Simulation summary

BiSb3P4Te4 [P1, #1] by rVV10 (remark: doubtful: the gap is so narrow that the bands may be crossed or inverted) -> theoretical minimum vertical band gap 0.351 eV
Cu10AlIn [P-62m], -1% biaxial strain in the (0001) plane by DFT (PBEsol) -> mean density of states in a window of roughly ±0.4 eV centred on E_F 0.279 states/eV per atom, strain energy 2.406 meV per atom, direction-averaged in-plane stress σ_ip (positive for tension) -3.143 GPa
Fe6Al2GaB6 [C2/m, #12] by SOGGA -> mean density of states in a window of roughly ±0.4 eV centred on E_F 0.490 states/eV per atom, spin polarization P close to the Fermi level -9.74 %, largest local spin magnetic moment μ_spin 1.260 Bohr magnetons
SnPt2Se6 [C2/m, #12], +0.5% uniaxial strain along [010] by rev-vdW-DF2 (remark: doubtful: the gap is so narrow that the bands may be inverted) -> reciprocal of the direction-averaged inverse hole effective mass 0.341 m₀
BaAu2SiSe4 [I222, #23] by DFT (r2SCAN) -> reciprocal of the direction-averaged inverse hole effective mass 0.466 m₀
Sc4ZnC2Pb [P-6m2, #187] by DFT (r2SCAN) -> volume 18.1 Å^3/atom
FeCoPd6 [P4/mmm, #123], at 5 GPa by DFT-LDA -> mean density of states in a window of roughly ±0.2 eV centred on E_F 1.413 states/eV per atom, spin polarization P close to the Fermi level -59.06 %, largest local spin magnetic moment μ_spin 3.110 Bohr magnetons
AmP [R-3m, #166] by DFT (r2SCAN) (remark: not the ground state) -> volume 24.3 Å^3/atom [observed: AmP (Fm-3m): volume 23.29 Å³/atom (diffraction)]